Computed values

spinel NiCr2O4 in Fd-3m by r2SCAN → cell length a 8.294 Å, mass per unit volume 5.277 g/cm³, average nearest-neighbor distance ⟨d_NN⟩ 1.964 Å, shortest center-to-vertex distance in the Ni coordination polyhedron 1.955 Å, maximum first-shell bond length around nickel 1.955 Å [experimental value: a = 8.318 Å (cubic, X-ray diffraction), density 5.27 g/cm³ (spinel)]
Ba3VMnO8 in R3m, using the Sr3VMnO8 cell parameters by PBEsol → average nearest-neighbor distance ⟨d_NN⟩ 1.866 Å, mean first-shell distance ⟨R⟩ for the Ba site 2.692 Å
Cd2ZnSeTe2 in P3m1 by PET-OMat-S+D3(BJ) (machine-learned potential) → single-crystal elastic constant C44 12.08 GPa, ν (Hill average) 0.348, polycrystalline longitudinal sound velocity 3.375 km/s, polycrystalline shear wave velocity 1.629 km/s, Debye temperature from elastic wave velocities 174.7 K
MoSnS4 in Cmmm, using the VSnS4 cell parameters by PBE → theoretical electronic band gap 0.00 eV
MnFe2Co in P-6m2 by PBE (remark: doubtful) → ΔE_f 0.05 eV atom⁻¹
MgCdZn2O4 in Amm2, under +2.25% shear between [001] and [010] by PET-OMat-S (machine-learned potential) → E(ε) − E(0) 0.469 meV/atom, τ 0.437 GPa
AgCuAu2Sn2 in Cmcm, ε_biax = +2.4% in the (001) plane by RPBE → mean atomic volume 21.0 Å³/atom
BaSnP2O8 in C2/m, +0.8% uniaxial strain along [001] by r²SCAN+D3(BJ)-ATM → mean atomic volume 14.1 Å³/atom [experimental value: unstrained BaSnP2O8 (C2/m): volume 14.13 Å³/atom (293 K, diffraction)]
PbCdSeTe in R3m, +1.6% uniaxial strain along [0001] by r2SCAN → cell length a 4.304 Å, c 21.55 Å, mass per unit volume 7.581 g/cm³, average nearest-neighbor distance ⟨d_NN⟩ 2.989 Å, shortest center-to-vertex distance in the Se coordination polyhedron 2.870 Å, mean transverse normal strain -0.529 %
Mn3Fe2Ni5 in P4/mmm, ε_biax = +0.75% in the (001) plane by PBE → electronic density of states near the Fermi level (within about 0.2 eV) 0.893 states/eV per atom, spin polarization near the Fermi level -61.33 %, maximum atom-resolved spin moment 3.491 μB, E(ε) − E(0) 0.602 meV/atom, direction-averaged in-plane stress σ_ip (positive for tension) 1.505 GPa
LuTaO4 in P-4m2, 15 GPa by PBE → mean atomic volume 10.6 Å³/atom [experimental value: LuTaO4 (P2/c) at ambient pressure: volume 11.92 Å³/atom (diffraction)]
Cd2Mn2SeTe3 in P3m1 by WC → magnetic moment 1.21 μ_B/atom
Cd2SeS in P-4m2, ε_biax = +1.5% in the (001) plane by GW (G0W0 from LDA) → theoretical E_g (direct) 1.338 eV
NbW3S7Se in Pm by GFN1-xTB (tight binding) → bulk modulus K 58 GPa
CuBi in P6_3/mmc, uniaxial strain ε = +3.6% along [1-100] by PET-MAD-S 1.6 (machine-learned potential) → E(ε) − E(0) 5.999 meV/atom, uniaxial stress (tension positive) 2.478 GPa
FeYAsS in P4/nmm, opposite spins on successive (100) layers by SCAN → magnetic moment 0.00 μ_B/atom